First-principles data

| Formula | Space group | System | Method | Remark | Result | measured |
|---|---|---|---|---|---|---|
| trigonal KCaBiI6 | P312, trigonal | +1.6% biaxial strain in the (0001) plane, other dimensions held | r2SCAN | without LO-TO splitting | ω_max(Γ) 170 cm-1 | - |
| RuAl2 | Fddd | at 4 GPa | PBEsol | doubtful: the gap is so narrow that the bands may be crossed or inverted | calculated smallest valence-to-conduction band gap at the same k-point 1.256 eV | - |
| CdPbF6 | R-3 | +1.5% biaxial strain in the (0001) plane | PET-MAD-S 1.6 (machine-learned potential) | - | V/N 16.1 Å3/atom | - |
| hexagonal Ba3As2Sb | P-62m, hexagonal | - | vdW-DF3-opt1 | - | E_form -1.09 eV/atom | - |
| Ti6N | P-31m | +1.5% biaxial strain in the (0001) plane, other dimensions held | r2SCAN | - | lowest ω_opt(Γ) (< 0 if imaginary) 170.6 cm-1 | - |
| monoclinic Cu2CdSiSe2Te2 | C2, monoclinic | - | PBEsol+D3 | doubtful: it includes the strain energy of another functional's geometry | E_form -0.22 eV/atom | - |
| orthorhombic In2SbPS6 | Pmn21, orthorhombic | - | PBEsol+D3 | - | calculated bandgap energy 1.00 eV | - |
| monoclinic hafnium(IV) nitride | C2/m, monoclinic | - | PBEsol | doubtful | static k value 43.2 | Hf3N4 (amorphous): static permittivity = 30 (film, grown by atomic layer deposition) |
| rhombohedral TaNSe | R-3m, rhombohedral | - | r2SCAN+D3(BJ) | - | E_form -1.16 eV/atom | - |
| Rb2BaCd2O4 | C2/m | - | LDA | doubtful: it includes the strain energy of another functional's geometry | E_form -1.69 eV/atom | - |
| tetragonal Rb2PdF5 | P4/mmm, tetragonal | - | HSE06 | - | bulk elastic modulus 22 GPa | - |
| tetragonal Cd3Pt4Zn | I4/mmm, tetragonal | - | PET-OMAD-S (machine-learned potential) | - | E_form -0.36 eV/atom | - |
| tetragonal CdIn2SiN4 | I-42m, tetragonal | at 15 GPa | AM05 | - | calculated bandgap energy 0.71 eV | - |
| monoclinic Ge5S3Se2 | C2/m, monoclinic | - | PBEsol | - | E_form -0.26 eV/atom | - |
| CaPb2WO6 | C2/m | - | GW (G₀W₀@PBE) | - | calculated bandgap energy 2.66 eV | - |
| monoclinic InAl2P2Sb | Cm, monoclinic | - | PET-OMat-S (machine-learned potential) | - | polycrystalline shear modulus in the Voigt-Reuss-Hill approximation 33.91 GPa; Hill Young's modulus E_H 85.95 GPa; Poisson's ratio from the Hill-averaged bulk and shear moduli 0.267; estimated Vickers hardness (empirical correlation) 5.121 GPa; longitudinal wave speed c_L in a polycrystal 5.266 km s⁻¹; speed of sound (shear waves, polycrystal) 2.968 km s⁻¹ | - |
| zinc-blende cadmium telluride | - | -1% biaxial strain in the (110) plane | HSE06 | - | calculated smallest valence-to-conduction band gap at the same k-point 1.509 eV | unstrained CdTe (zincblende, F-43m): band gap = 1.4 eV |
| rhombohedral BiFeO3 | R3c | -1% biaxial strain in the (10-10) plane | r2SCAN+rVV10 | - | V/N 12.1 Å3/atom | unstrained BiFeO3 (R3c): volume = 12.48 Å³/atom (diffraction) |
| tetragonal Sc3InAlN5 | I4mm, tetragonal | - | LDA | - | V/N 10.8 Å3/atom | - |
| Pb2HgSn3Se6 | C2/m | -3% uniaxial strain along [010], other dimensions held | r2SCAN | - | mean distance to the closest neighbouring atom 2.818 angstrom; smallest first-neighbour distance of tin 2.736 angstrom | - |
| tetragonal InGa3P2Sb2 | P-4m2, tetragonal | -3% biaxial strain in the (001) plane | PET-MAD-S 1.6 (machine-learned potential) | without LO-TO splitting | ω_max(Γ) 347 cm-1 | - |
| tetragonal Zr2CuAs4 | P-4m2, tetragonal | - | PBEsol | - | N(E) within ~0.2 eV of E_F 0.252 states/eV per atom; polycrystalline shear modulus in the Voigt-Reuss-Hill approximation 56.72 GPa; Hill Young's modulus E_H 147.1 GPa; elastic stiffness c11 201.7 GPa; elastic stiffness c12 93.09 GPa; elastic stiffness c13 93.58 GPa | - |
| rhombohedral AgYTe2 | R3m, rhombohedral | - | r2SCAN+SOC | - | hole effective mass m_h* harmonically averaged over directions 0.353 m0 | - |
| tetragonal SrZn2GeP | I4mm, tetragonal | - | PBEsol | - | elastic stiffness c33 65.63 GPa; elastic stiffness c44 18.34 GPa; polarization-averaged intraband plasma energy 4.127 eV; intraband plasma frequency ω_p (E ∥ ab) 4.902 eV; free-carrier plasma energy in the c direction 1.745 eV; ⟨ρλ⟩ (orientational average) 25.36 10⁻¹⁶ Ω m² | - |